First-principles data

Ag1 Te1 Tl1 (#62), +0.8% biaxial strain parallel to (001) by GGA-PBE -> lattice parameter a 8.833 angstrom, lattice constant b 4.973 angstrom, c 7.970 angstrom, theoretical density 8.345 g cm⁻³, average nearest-neighbor distance ⟨d_NN⟩ 3.019 angstrom, minimum first-shell coordination distance d_min of Ag 2.837 angstrom [measured: Ag1 Te1 Tl1 (Pnma): a = 8.754, b = 4.854, c = 7.75 Å (diffraction, on the paper's own axes)]
Si3 Sn1 (#42) by GGA-PBE (remark: doubtful: so small a gap may close between the k-points) -> calculated energy gap 0.1 eV
TiTa (Cmmm), +1% biaxial strain in the (010) plane, other dimensions held by DFT-LDA -> calculated energy gap 0.0 eV
O4 Si1 Sn1 (#3), uniaxial strain ε = +0.75% along [010] by GGA-PBEsol -> longest Sn bond length in the first coordination shell 1.951 angstrom, strain averaged over the two transverse directions -0.101 %
Rh1 Ru2 (#15), uniaxial strain ε = +2.4% along [001] by r2SCAN meta-GGA -> longest Ru bond length in the first coordination shell 2.717 angstrom, strain averaged over the two transverse directions -0.696 %
S2 Se2 V1 W1 (#156), in the WMoS2Se2 lattice by PBE+D3(BJ) -> average nearest-neighbor distance ⟨d_NN⟩ 2.421 angstrom, average V-site bond length (6 nearest neighbors) 2.415 angstrom
Hf1 S4 V1, sheet, in-plane uniaxial ε = -1.6%, ⊥ shortest lattice translation by GGA-PBE -> lattice parameter a 3.465 angstrom, lattice constant b 5.905 angstrom, average nearest-neighbor distance ⟨d_NN⟩ 2.426 angstrom, vertical distance between the top and bottom atoms 2.974 angstrom, minimum first-shell coordination distance d_min of Hf 2.513 angstrom, longest Hf bond length in the first coordination shell 2.517 angstrom
Mg3 O4 Zn1 (#156), -1.5% biaxial strain parallel to (11-20) by PET-OMAD-S (machine-learned potential) -> strain energy 2.457 meV per atom, average in-plane normal stress (+ tensile, − compressive) -2.127 GPa
Fe2 Mn1 Ni9 (#164), +0.75% biaxial strain parallel to (0001) by MEAM (force field) -> mean atomic volume 11 Å³ per atom
titanium tribromide, sheet, in the TiCl3 lattice by GGA-PBEsol (remark: doubtful: the average over energy may be far from the value at the Fermi level itself, and can even change the other way) -> spin polarization near the Fermi level 95.50 %
Br1 Cs2 I5 Sn1 (#107) by GGA-PBEsol -> mean atomic volume 42 Å³ per atom
Bi1 Co1 Zr1 (#216) by GW (G0W0@PBEsol) -> calculated energy gap 1.2 eV